DFT results

Calculations on 2H-gallium monoarsenide (+3% (11-20) biaxial strain, out-of-plane dimension fixed) with HSE06 yield a mean distance to the nearest neighbour of 2.494 Å, a shortest distance from As to its first shell of neighbours of 2.494 Å and a longest distance from As to its first shell of neighbours of 2.535 Å.
With r²SCAN, we obtain for LaYAl2 in P4/mmm a formation energy of -0.4 eV/atom.
Calculations on LiCu3TiTe4 in P-43m (+4.5% isotropic strain within the (111) plane) with HSE06 yield a calculated smallest direct gap of 2.089 eV, an energy relative to the unstrained cell of 17.93 meV/atom and a mean in-plane stress, positive in tension of 2.432 GPa.
Calculations on Y2ZnGeN4 in I-4 (at the lattice parameters of Sc2ZnGeN4) with r2SCAN+D3(BJ)-ATM yield a calculated smallest direct gap of 3.009 eV.
With r²SCAN, we obtain for CsRb3Fe2O4 in Amm2 a volume of 24 Å³/atom.
Calculations on fluorite-type iron disilicide (-0.5% isotropic strain within the (111) plane) with r2SCAN-L yield a volume of 13 Å³/atom. In the lab, unstrained FeSi2 (P4/mmm) shows a volume of 12.47 Å³/atom (diffraction).
Calculations on ZrNbRu in I4mm (at the lattice parameters of TaNbRu) with HSE06 yield a lowest optical phonon at the zone centre (negative if imaginary) of 179.1 cm⁻¹.
With PBEsol, we obtain for YGaN2 in P-4m2 (remark: without LO-TO splitting) a highest zone-center phonon frequency of 602 cm-1.
With PBEsol, we obtain for Ti2InS in R3m a density of states within about 0.2 eV of the Fermi level of 0.778 states/eV per atom, a mean Fermi velocity of 2.611 10⁵ m/s, a shear modulus (Hill average) of 63.82 GPa, a Young's modulus (Hill average) of 160.6 GPa, an elastic constant C11 of 182.4 GPa and an elastic constant C12 of 61.72 GPa.
With HISS, we obtain for Er3InO in Pm-3m a calculated band gap of 0.0 eV.
With r²SCAN, we obtain for M'-YTaO4 in P2/c (remark: without LO-TO splitting) a highest zone-center phonon frequency of 815 cm-1. Measurements on YTaO4 (P2/c) find a highest zone-centre phonon of 818 cm⁻¹ (M' (modified monoclinic), powder, Raman-active modes only, Raman spectroscopy).
With rVV10, we obtain for ZrPtSe3Te in P3m1 a formation energy of -0.8 eV/atom.
With r²SCAN, we obtain for Rb4HCl3 in Cmmm (remark: doubtful) a mean electron effective mass of 0.93 m_e.
With rev-vdW-DF2, we obtain for PdPtH6 in R-3 a lowest optical phonon at the zone centre (negative if imaginary) of 109.1 cm⁻¹.
Calculations on HfZn in P4/mmm with WC yield a volume of 17 Å³/atom.
Calculations on LiRhSSe in R3m with N12 yield a lowest optical phonon at the zone centre (negative if imaginary) of 162.2 cm⁻¹.
With rigid-ion Morse (force field), we obtain for TiSiO4 (titanium orthosilicate) in I-4m2 a bulk modulus of 224 GPa.
Calculations on BeAgAuSiS4 in I-4 with r2SCAN+SOC yield a hole mass (harmonic mean over directions) of 1.101 m_e.
With WC, we obtain for Ag2NiSn in P4/mmm (at the lattice parameters of Cu2NiSn) a calculated band gap of 0.0 eV.
With LDA, we obtain for KNaZn2As2 in P-3m1 a volume of 22 Å³/atom.
Calculations on CaAg2SiSTe3 in Cm with r2SCAN+rVV10 yield a volume of 29 Å³/atom.
With vdW-DF2, we obtain for bcc columbium (-1.5% axial strain in the [001] direction) a resistivity times mean free path, ρλ (in the basal plane) of 4.144 10⁻¹⁶ Ω m², a resistivity times mean free path, ρλ (along c) of 4.079 10⁻¹⁶ Ω m², an energy relative to the unstrained cell of 1.904 meV/atom and a uniaxial stress, positive in tension of -1.764 GPa.
With GAM, we obtain for BaRa3Pd2O6 in C2 a volume of 20 Å³/atom.
Calculations on Ba2SrPbTe4 in P2/m with PBEsol yield a lowest optical phonon at the zone centre (negative if imaginary) of 35.83 cm⁻¹, a mean electronic relative permittivity of 7.998 and a long-wavelength refractive index (mean over directions) of 2.828.
Calculations on Rb2KNbO4 in I-42m with PBEsol yield a static dielectric constant of 6.
With r²SCAN, we obtain for CdInAlSe3Te in P1 (+2.4% uniaxial strain along [100]) a lowest optical phonon at the zone centre (negative if imaginary) of 55.30 cm⁻¹, a mean electronic relative permittivity of 6.497 and a long-wavelength refractive index (mean over directions) of 2.549.
With r2SCAN+D4, we obtain for CuAgB2S4 in I-4 (+2.4% isotropic strain within the (100) plane) a volume of 15 Å³/atom.
With r2SCAN+D3(BJ)-ATM, we obtain for CaMg5P4 in P-3m1 a mean electronic relative permittivity of 7.414, a long-wavelength refractive index (mean over directions) of 2.723 and a birefringence (extraordinary less ordinary index) of 0.087.
With PBEsol+DMFT, we obtain for ZrPd2P2 in P-3m1 a largest lasting moment of a d shell in the paramagnet of 0.036 μB, a largest instantaneous moment of a d shell of 0.805 μB and a mass enhancement of the quasiparticles of 1.028.
Calculations on LuTaO4 (lutetium orthotantalate) in C2/m with r²SCAN yield a lowest optical phonon at the zone centre (negative if imaginary) of 54.28 cm⁻¹, a mean lattice thermal conductivity at 300 K of 7.920 W/(m K) and a mean lattice thermal conductivity at 300 K with a single isotope of each element of 7.924 W/(m K).
Calculations on AlAsO4 (aluminum orthoarsenate) in I-4 with HSE06 yield a formation energy of -2.1 eV/atom. Experiment gives AlAsO4 (P3121) a formation enthalpy of -1431.1 kJ/mol (298.15 K).
With PBEsol, we obtain for MgAs2O6 in P-31m (-2.4% axial strain in the [11-20] direction) a lowest optical phonon at the zone centre (negative if imaginary) of 189.2 cm⁻¹.